Task: estimate the GGA-PBEsol result for Sc2CuAuGa2 intermetallic (Pmc21).
Answer: average volume per atom 16.9 A^3/atom

Q: What does vdW-DF2 give for Ag8Al intermetallic (I4/mmm)?
A: The average volume per atom is 19.6 A^3/atom.

Task: estimate the SCAN+rVV10 result for rocksalt PbTe (Fm-3m).
Answer: average volume per atom 33.8 A^3/atom
In the lab, it shows a volume of 33.36 Å³/atom (120 K, diffraction).

Q: What does GGA-PBEsol give for RhCuAl intermetallic (Fmmm)?
A: The average volume per atom is 15.6 A^3/atom.